DFT results

Pd5PbAs (P4/mmm, #123); TM; reflectance at 589 nm 61.68 %; refractive index at 589 nm 2.674; extinction coefficient at 589 nm 3.797; refractive index at 193 nm 1.550; extinction coefficient at 193 nm 1.806
Sr2Mn3Sb2O2 (I4/mmm, #139), nonmagnetic calculation; MS-PBEl; calculated band gap 0.00 eV
Ba2Ge2AsP3 (C2, #5); vdW-DF-C09; volume 26.0 Å³ per atom
Sr2CaBr6 (C2/m, #12); r²SCAN+D3(BJ); calculated smallest direct gap 4.922 eV
MnTcF6 (Fm-3m, #225), antiferromagnetic order between adjacent (001) planes; DFT-PBEsol; largest spin moment on one atom 4.478 μB; energy relative to the ferromagnetic start 11.93 meV per Mn atom
Ge2BiSb3Te8 (Pm, #6); HSEsol; calculated smallest direct gap 0.445 eV
YbRuIn2 (Cmcm, #63); DFT-HSE06; density of states within about 0.2 eV of the Fermi level 0.291 states/eV per atom
C5H14ClN3 (P2_1/c, #14), 4 GPa; HSE06+D3; volume 7.2 Å³ per atom [measured: C5H14ClN3 (P21/c) at ambient pressure: volume = 8.96 Å³/atom (143 K, diffraction)]
YRu2Cd3 (P6/mmm, #191); PET-OMat-S (machine-learned potential); lowest optical phonon at the zone centre (negative if imaginary) -32.94 cm⁻¹
W4CuAgGa2 (Pm); DFT-r2SCAN; shortest distance from Ga to its first shell of neighbours 2.605 Å; longest distance from Ga to its first shell of neighbours 3.175 Å
RuFeP4 (P2/m, #10), +2% equibiaxial strain in (001); r²SCAN+rVV10; energy relative to the unstrained cell 15.53 meV/atom; mean in-plane stress, positive in tension 8.935 GPa
Rb2Ag2HfSe4 (C222, #21); evGW0@PBEsol; calculated band gap 2.76 eV
Ca6HfS8 (Fm-3m, #225), -1.5% uniaxial strain parallel to [111]; DFT-r2SCAN; calculated smallest direct gap 2.610 eV
Sn3SeTe2 (P-3m1, #164); r²SCAN+rVV10; Poisson's ratio (Hill average) 0.238; longitudinal speed of sound in a polycrystal 3.779 km/s; transverse speed of sound in a polycrystal 2.216 km/s; elastic Debye temperature 235.2 K
ZrIrSi (Pnma); DFT-PBEsol; density of states within about 0.4 eV of the Fermi level 0.531 states/eV per atom; shear modulus (Hill average) 119.2 GPa; Young's modulus (Hill average) 302.5 GPa; Poisson's ratio (Hill average) 0.269; longitudinal speed of sound in a polycrystal 5.875 km/s; transverse speed of sound in a polycrystal 3.302 km/s
alpha-CO (P213); BEEF-vdW; shear modulus (Hill average) 1.28 GPa; Young's modulus (Hill average) 3.55 GPa; elastic constant C11 5.68 GPa; elastic constant C12 4.91 GPa; elastic constant C44 2.71 GPa [measured: C11 = 2.41 GPa (α, 61 K, ultrasonic), C12 = 1.44 GPa (α, 61 K, ultrasonic)]